{"compound": "Ag3SO4F", "space_group": "P-43m", "method": "r2SCAN+D4", "static permittivity": 8.4}
{"compound": "TiNbRu2", "space_group": "P4/mmm", "system": "+3.6% shear, axes [100] and [001]", "method": "DFT-PBEsol", "lowest optical phonon at the zone centre (negative if imaginary) [cm⁻¹]": 110.5}
{"compound": "CrPt5", "space_group": "P-62m", "method": "DFT-r2SCAN", "remark": "not the ground state", "energy of formation [eV per atom]": -0.14}
{"compound": "Zr4AuInN2", "space_group": "P-6m2", "method": "DFT-HSE06", "lowest optical phonon at the zone centre (negative if imaginary) [cm⁻¹]": 62.43}
{"compound": "Ca2Pt2Ga", "space_group": "C2/m", "method": "MACE-MPA-0 (machine-learned potential)", "volume [Å³ per atom]": 21.7}
{"compound": "SiC", "space_group": "Cmmm", "system": "+1.6% biaxial strain in the (001) plane", "experimental value": "unstrained SiC (R3m): volume = 10.33 Å³/atom (diffraction)", "method": "SCAN+rVV10", "volume [Å³ per atom]": 14.8}
{"compound": "La2NiPd", "space_group": "P4/mmm", "method": "PET-OMat-S (machine-learned potential)", "lowest optical phonon at the zone centre (negative if imaginary) [cm⁻¹]": 35.73}
{"compound": "BeZn4S3Se2", "space_group": "R3m", "method": "DFT-r2SCAN", "density [g/cm³]": 4.403, "mean distance to the nearest neighbour [Å]": 2.298, "lattice constant a [Å]": 3.818, "lattice constant c [Å]": 47.02, "mean distance from the Be site to its 4 nearest neighbours [Å]": 2.236}
{"compound": "SnInPSe", "space_group": "P3m1", "method": "rev-vdW-DF2", "shear modulus (Hill average) [GPa]": 19.48, "Young's modulus (Hill average) [GPa]": 48.35, "elastic constant C11 [GPa]": 84.25, "elastic constant C12 [GPa]": 21.62, "elastic constant C13 [GPa]": 19.30, "elastic constant C33 [GPa]": 29.04}
{"compound": "InVO2", "space_group": "R-3m", "method": "DFT-PBEsol", "bulk modulus [GPa]": 105}
{"compound": "MgCu2SnSe3Te", "space_group": "Cm", "method": "DFT-HSE06", "computed smallest direct gap [eV]": 0.946}
{"compound": "TiSi4C5", "space_group": "I-4", "method": "DFT-HSE06", "remark": "doubtful: it includes the strain energy of another functional's geometry", "energy of formation [eV per atom]": -0.22}